Computed values

1. ScZrTaO6 (No. 163): GGA-PBEsol atomic volume 12.1 Å^3/atom
2. Y2CrMoCSi2 (No. 8): r2SCAN+rVV10 atomic volume 16.6 Å^3/atom
3. Cd3PbSe2Te2 (No. 42): GGA-PBEsol atomic volume 33.2 Å^3/atom
4. Cd2STe (R3m), R3m order with 12% unlike pairs: GGA-PBEsol atomic volume 29.3 Å^3/atom
5. C2H10N2O5 (P21212): PET-MAD-S 1.6+D3(BJ) (machine-learned potential) atomic volume 7.8 Å^3/atom [measured: volume 8.12 Å³/atom (diffraction)]
6. GaIn5As3Sb3 (Pmm2): GGA-PBEsol atomic volume 30.4 Å^3/atom
7. CoPt6Sn (No. 123): PET-OMat-S (machine-learned potential) atomic volume 15.7 Å^3/atom
8. Hf5C4O (No. 71): GGA-PBEsol atomic volume 12.1 Å^3/atom
9. Ba2HfSTe2Se (No. 71), (010)-plane biaxial strain: +0.8%: r2SCAN meta-GGA atomic volume 33.0 Å^3/atom
10. In2AsP (No. 8): PET-OMat-S (machine-learned potential) atomic volume 28.0 Å^3/atom
11. BaPb3 (No. 166): r2SCAN meta-GGA atomic volume 34.3 Å^3/atom
12. NaHTe (No. 11): r2SCAN meta-GGA atomic volume 24.1 Å^3/atom
13. Ti3NiS6 (No. 148), -3% [1-100] uniaxial strain: GGA-PBEsol atomic volume 15.7 Å^3/atom [measured: unstrained Ti3NiS6 (R-3): volume 16.95 Å³/atom (diffraction)]
14. YCoIn5 (No. 123), +1.6% [001] uniaxial strain: GGA-PBEsol atomic volume 21.5 Å^3/atom
15. ZrAuAg (No. 107): GGA-PBEsol atomic volume 18.3 Å^3/atom
16. CuAlS2 (No. 31): r2SCAN meta-GGA atomic volume 18.6 Å^3/atom [measured: CuAlS2 (I-42d): volume 18.57 Å³/atom (diffraction)]